* tetragonal ordered Si0.125Ge0.875 (space group P-4m2, No. 115), under uniaxial strain of -1% in the [110] direction: DFT-HSE06 volume 22 Å³/atom
* hexagonal Al3NP2 (space group P63mc, No. 186), at p = 7.5 GPa: DFT-r2SCAN volume 16 Å³/atom
* tetragonal ScY3Mg2 (space group P4/mmm, No. 123): DFT-HSE06 minimum optical phonon frequency ω_min at the Γ point (imaginary modes negative) 69.18 cm-1
* tetragonal ordered MgS0.8Te0.2 (space group I-4m2, No. 119), (001) in-plane biaxial strain of +2%, no out-of-plane cell relaxation: LDA+SOC calculated E_gap 1.5 eV
* Ga3AlN4 (space group Amm2), +3% uniaxial strain along [001]: DFT-HSE06 calculated E_gap 3.4 eV [experimental value: Ga3AlN4 (alloy, P63mc): band gap = 3.95 eV (film, 106 nm, 300 K, spectroscopic ellipsometry)]
* orthorhombic IrNbSi2 (space group Pmc21, No. 26): optPBE-vdW volume 15 Å³/atom
* cubic CuRu2W (space group Fm-3m, No. 225): DFT-PBEsol (remark: without LO-TO splitting) highest optical phonon frequency at Γ 228 cm-1
* Ca2AsI (space group R-3m): DFT-PBEsol (remark: without LO-TO splitting) highest optical phonon frequency at Γ 231 cm-1
* rhombohedral Cs2SN2 (space group R-3m, No. 166): AM05 (remark: without LO-TO splitting) highest optical phonon frequency at Γ 2086 cm-1
* Ta2GaC (space group R3m): DFT-r2SCAN (remark: without LO-TO splitting) highest optical phonon frequency at Γ 660 cm-1
* rhombohedral BiInRb2I6 (space group R-3, No. 148): optB88-vdW (remark: doubtful: it includes the strain energy of another functional's geometry) formation enthalpy -1.2 eV/atom
* tetragonal GaInSbN (space group P4/nmm, No. 129): DFT-PBEsol D(E) averaged from about 0.2 eV below to about 0.2 eV above E_F 0.246 states/eV per atom